First-principles data

half-Heusler niobium iron antimonide
functional: r²SCAN+D3
aggregate shear modulus: 92.7 GPa
Young's modulus of a randomly oriented polycrystal: 238 GPa
isotropic transverse contraction ratio: 0.286
C11: 355 GPa
C12: 101 GPa
C13: 101 GPa

AlB2-type ZrB2 (P6/mmm)
functional: r2SCAN meta-GGA
aggregate shear modulus: 238 GPa
Young's modulus of a randomly oriented polycrystal: 538 GPa
isotropic transverse contraction ratio: 0.132
C11: 577 GPa
C12: 55.4 GPa
C13: 122 GPa
observed: shear modulus = 231.7 GPa (single crystal, 300 K, rectangular parallelepiped resonance), Young's modulus = 500 GPa (ceramic, 298 K, hot-pressed, transverse direction, some anisotropy, pulse-echo), Poisson's ratio = 0.14 (298 K), C11 = 568 GPa (hexagonal), C12 = 56.9 GPa (single crystal, 300 K), C13 = 120.5 GPa (single crystal, 300 K)

Be3Al2Si6O18 (P6/mcc)
functional: vdW-DF-cx
aggregate shear modulus: 71.7 GPa
Young's modulus of a randomly oriented polycrystal: 189 GPa
isotropic transverse contraction ratio: 0.318
C11: 288 GPa
C12: 125 GPa
C13: 116 GPa
observed: shear modulus = 78.8 GPa (beryl, single crystal, 298 K), Poisson's ratio = 0.306 (beryl, single crystal, 298 K, sample of density 2.724 g/cm3, Hill average from single-crystal elastic constants, ultrasonic pulse), C11 = 280 GPa (beryl, single crystal, adiabatic), C12 = 123.8 GPa (beryl, single crystal, 298 K), C13 = 118.5 GPa (hexagonal, single crystal, 298 K)

BaFeSi4O10 (P4/ncc)
functional: LAK
aggregate shear modulus: 30.3 GPa
Young's modulus of a randomly oriented polycrystal: 82.0 GPa
isotropic transverse contraction ratio: 0.351
C11: 178 GPa
C12: 97.9 GPa
C13: 61.5 GPa

cubic perovskite cesium lead chloride
functional: HSEsol
aggregate shear modulus: 10.3 GPa
Young's modulus of a randomly oriented polycrystal: 27.3 GPa
isotropic transverse contraction ratio: 0.319
C11: 59.1 GPa
C12: 8.1 GPa
C13: 8.1 GPa
observed: shear modulus = 5.67 GPa (cubic perovskite, 323 K, Hill average of single-crystal constants, pulse ultrasonic elastic constants), Poisson's ratio = 0.373 (cubic perovskite, 323 K, Hill average of single-crystal constants, pulse ultrasonic elastic constants)

Re2P (Pnma)
functional: r2SCAN meta-GGA
aggregate shear modulus: 197 GPa
Young's modulus of a randomly oriented polycrystal: 490 GPa
C11: 677 GPa
C13: 204 GPa
C33: 528 GPa
C44: 222 GPa

rutile magnesium fluoride
functional: MS2
aggregate shear modulus: 53.9 GPa
Young's modulus of a randomly oriented polycrystal: 138 GPa
isotropic transverse contraction ratio: 0.280
C11: 141 GPa
C12: 94.2 GPa
C13: 66.1 GPa
observed: shear modulus = 53.9 GPa, Young's modulus = 137 GPa, Poisson's ratio = 0.27 (polycrystal, hot pressed), C11 = 140.8 GPa (single crystal, 300 K), C12 = 88 GPa (single crystal), C13 = 61.5 GPa (tetragonal, single crystal, 298 K)

BGO (bismuth germanate)
functional: revPBE
aggregate shear modulus: 35.8 GPa
Young's modulus of a randomly oriented polycrystal: 80.8 GPa
isotropic transverse contraction ratio: 0.128
C11: 84.1 GPa
C12: 12.2 GPa
C13: 12.2 GPa
observed: C11 = 115.8 GPa (single crystal, 298 K), C12 = 27 GPa (single crystal, 298 K)

Os (P63/mmc)
functional: LAK
aggregate shear modulus: 269 GPa
Young's modulus of a randomly oriented polycrystal: 661 GPa
isotropic transverse contraction ratio: 0.226
C11: 743 GPa
C12: 218 GPa
C13: 216 GPa
observed: shear modulus = 275.2 GPa (single crystal, Hill average of measured single-crystal constants), Young's modulus = 675.2 GPa (single crystal, Hill average of measured single-crystal constants), Poisson's ratio = 0.25 (hcp), C11 = 749.5 GPa (single crystal, 300 K), C12 = 229.9 GPa (single crystal, 300 K), C13 = 217.8 GPa (single crystal, 300 K)

EuIrGe3 (I4mm)
functional: HSE06 hybrid DFT
aggregate shear modulus: 46.7 GPa
Young's modulus of a randomly oriented polycrystal: 121 GPa
isotropic transverse contraction ratio: 0.295
C11: 167 GPa
C12: 49.2 GPa
C13: 70.8 GPa

Ni2Si (Pnma)
functional: PBE+D3
aggregate shear modulus: 72.6 GPa
Young's modulus of a randomly oriented polycrystal: 196 GPa
isotropic transverse contraction ratio: 0.347
C11: 263 GPa
C12: 157 GPa
C13: 151 GPa
observed: Young's modulus = 160.88 GPa

Ca2Fe2O5 (Pnma)
functional: r²SCAN+D3
aggregate shear modulus: 59.1 GPa
Young's modulus of a randomly oriented polycrystal: 155 GPa
isotropic transverse contraction ratio: 0.316
C11: 211 GPa
C12: 97.1 GPa
C13: 98.9 GPa

LiCrGe2O6 (P21/c)
functional: r²SCAN+rVV10
aggregate shear modulus: 64.4 GPa
Young's modulus of a randomly oriented polycrystal: 163 GPa
isotropic transverse contraction ratio: 0.265
C11: 210 GPa
C12: 89.1 GPa
C13: 75.2 GPa

cadmium antimonide (CdSb) (Pbca)
functional: PBE+D3
aggregate shear modulus: 18.3 GPa
Young's modulus of a randomly oriented polycrystal: 48.5 GPa
isotropic transverse contraction ratio: 0.326
C11: 67.0 GPa
C12: 36.3 GPa
C13: 30.2 GPa

perovskite neodymium scandate
functional: revTPSS
aggregate shear modulus: 84.8 GPa
Young's modulus of a randomly oriented polycrystal: 218 GPa
isotropic transverse contraction ratio: 0.284
C11: 277 GPa
C12: 111 GPa
C13: 128 GPa

calcite calcium carbonate (R-3c)
functional: SCAN
aggregate shear modulus: 32.1 GPa
Young's modulus of a randomly oriented polycrystal: 85.5 GPa
isotropic transverse contraction ratio: 0.332
C11: 160 GPa
C12: 72.2 GPa
C13: 62.2 GPa
observed: shear modulus = 30.6 GPa (calcite), Young's modulus = 84.3 GPa (calcite), Poisson's ratio = 0.31 (calcite, isotropic average), C11 = 148.06 GPa (calcite, single crystal, 300 K), C12 = 54.2 GPa (calcite, single crystal), C13 = 54.46 GPa (calcite, single crystal, 298 K)